According to DFT (r2SCAN), Na3Li(SO4)2·6H2O (R3c, #161) has an a of 8.370 Å and a c-axis lattice parameter of 30.038 Å. Measurements on it find a = 8.44, c = 30.19 Å.

At the BLYP level, antiferroelectric orthorhombic NaNbO3 (Pbcm, #57) shows an a of 5.614 Å, a b of 5.705 Å and a c-axis lattice parameter of 15.692 Å. In the lab, it shows a = 3.915 Å (perovskite, on the paper's own axes).

According to B3LYP, Ba3Dy2P4S16 (Pbcn, #60) has an a of 19.778 Å, a b of 10.585 Å and a c-axis lattice parameter of 12.972 Å. In experiments on it, a = 19.112, b = 10.265, c = 12.602 Å (293 K, diffraction, on the paper's own axes).

According to revPBE, perovskite NaOsO3 has an a of 5.456 Å, a b of 7.688 Å and a c-axis lattice parameter of 5.420 Å. In the lab, it shows a = 5.338, b = 5.383, c = 7.582 Å (orthorhombic perovskite, single crystal, Pbnm setting, single-crystal XRD, on the paper's own axes).

According to PBE+D3, CsCeCdSe3 (Cmcm) has an a of 4.377 Å, a b of 15.760 Å and a c-axis lattice parameter of 11.337 Å. As measured, it has a = 4.388, b = 15.758, c = 11.424 Å (153 K, diffraction, on the paper's own axes).

At the PBE0 level, chalcopyrite CdGeP2 (I-42d) shows an a of 5.756 Å and a c-axis lattice parameter of 10.833 Å. In experiments on it, a = 5.74, c = 10.776 Å (chalcopyrite, 298 K).

At the B3LYP level, CaZn2N2 (P-3m1, #164) shows an a of 3.481 Å and a c-axis lattice parameter of 6.070 Å. When CaZn2N2 (P-3m1) is measured, a = 3.464, c = 6.01 Å (powder X-ray diffraction).

According to r2SCANh, Ba2TbNbO6 (I4/m, #87) has an a of 5.963 Å and a c-axis lattice parameter of 8.499 Å. In experiments on it, a = 5.984, c = 8.482 Å (diffraction).